Calculated properties

ordered In0.25Al0.75Sb [Amm2] (-1% uniaxial strain along [001]) was studied in PBE, where its d_max from Sb to its first coordination shell equals 2.827 Å and its average strain perpendicular to the loading direction equals 0.327 %. Within PBE, Pb2ZrTiO6 [P4mm] is found to have a static k value of 79. As measured, PbZr0.5Ti0.5O3 (tetragonal perovskite, mainly c-axis oriented, slight rhombohedral content, P4mm) has a static permittivity of 250 (film, along c, 300 K, LCR meter). MnFeCo2Ni4 [Pmm2] (+2% uniaxial strain along [100]) was studied in LDA, where its density of electronic states g(E) within roughly 0.2 eV on either side of the Fermi level equals 1.135 states/eV per atom, its electron spin polarization in an energy window around EF equals -8.36 % and its largest single-site spin moment (m_max) equals 2.797 Bohr magnetons. WSiC2 [P3m1] (+1.12% shear strain between [11-20] and [0001]) was studied in PBEsol, where its avg. NN distance rNN equals 1.940 Å, its shortest C nearest-neighbour distance equals 1.887 Å and its d_max from C to its first coordination shell equals 2.093 Å. Within LDA, Ni [Fd-3m] (at 4.5 GPa) is found to have a mean atomic volume of 10 Å^3/atom. Experimentally, Ni (Fm-3m) at ambient pressure has a volume of 10.94 Å³/atom (diffraction). Within r2SCAN, SnGe3Si8 [P3m1] (remark: doubtful: it includes the strain energy of another functional's geometry) is found to have a formation energy of 0.1 eV atom⁻¹. Within LDA (VWN), MgGd2Ge2 [P4/mbm] (+1% biaxial strain in the (100) plane) is found to have a density of electronic states g(E) within roughly 0.2 eV on either side of the Fermi level of 0.370 states/eV per atom, an electron spin polarization in an energy window around EF of -10.19 % and a largest single-site spin moment (m_max) of 6.960 Bohr magnetons. NbSiBi [P4/nmm] was studied in PBEsol (remark: without LO-TO splitting), where its highest phonon wavenumber at q = 0 (without LO–TO splitting) equals 364 1/cm. Within PW91, YAg2B2C [I4/mmm] is found to have a mean atomic volume of 14 Å^3/atom. RbSn2PCl6 [P4/mmm] was studied in PBE, where its density of electronic states g(E) within roughly 0.2 eV on either side of the Fermi level equals 1.414 states/eV per atom. ZnIn2Se4 [I-4] (-1% biaxial strain in the (001) plane) was studied in PET-OMAD-S (machine-learned potential) (remark: without LO-TO splitting), where its highest phonon wavenumber at q = 0 (without LO–TO splitting) equals 217 1/cm. Within PBEsol, LaYNb2O8 [C2] (+6.75% shear strain between [100] and [010]) is found to have a theoretical min. direct gap of 3.775 eV. ordered Sc0.5In0.5N [R-3m] was studied in PBE (remark: without LO-TO splitting), where its highest phonon wavenumber at q = 0 (without LO–TO splitting) equals 594 1/cm. Within MACE-MPA-0+D3(BJ) (machine-learned potential), Ag2InAlO4 [P-6m2] is found to have a Hill shear modulus of 47.46 GPa, an E_VRH of 127.5 GPa, a stiffness matrix element C11 of 200.5 GPa, a stiffness matrix element C12 of 83.65 GPa, a stiffness matrix element C13 of 74.33 GPa and a stiffness matrix element C33 of 395.2 GPa. ordered InTe0.5S0.5 [Ima2] was studied in r2SCAN, where its mean atomic volume equals 30 Å^3/atom. Within PET-OMat-S (machine-learned potential), ordered In0.5Ga0.5As [P3m1] (-1.5% biaxial strain in the (0001) plane) is found to have a minimum optical phonon frequency ω_min at the Γ point (imaginary modes negative) of 43.36 1/cm. Within SevenNet-0+D3(BJ) (machine-learned potential), TaN [I41md] (+1% biaxial strain in the (001) plane) is found to have an energy difference ΔE with respect to the unstrained lattice of 4.520 meV atom⁻¹ and a mean in-plane stress σ∥ (positive = tensile) of 6.635 GPa. Within LDA, Sc2InGaO6 [Cm] is found to have a mean atomic volume of 12 Å^3/atom. AgCuCl2 [P3m1] (at 4 GPa) was studied in GFN1-xTB (tight binding), where its mean atomic volume equals 22 Å^3/atom. FeCoGeO4 [Pnma] was studied in PBE+U, where its magnetic moment per atom equals 0.0 Bohr magnetons per atom. Within PET-MAD-S 1.6 (machine-learned potential), cubic VC is found to have a mean atomic volume of 9 Å^3/atom. As measured, it has a volume of 9.14 Å³/atom (diffraction). Within AM05, ordered Ga0.5Al0.5Bi [Pmc21] (remark: doubtful: it includes the strain energy of another functional's geometry) is found to have a formation energy of 0.1 eV atom⁻¹. CuSbCl4 [P2/m] was studied in PET-OMat-S (machine-learned potential) (remark: doubtful: it includes the strain energy of another functional's geometry), where its formation energy equals -0.8 eV atom⁻¹. hexagonal BN (+3% uniaxial strain along [0001]) was studied in rev-vdW-DF2, where its energy difference ΔE with respect to the unstrained lattice equals 0.555 meV atom⁻¹ and its σ (uniaxial, tension positive) equals 0.899 GPa.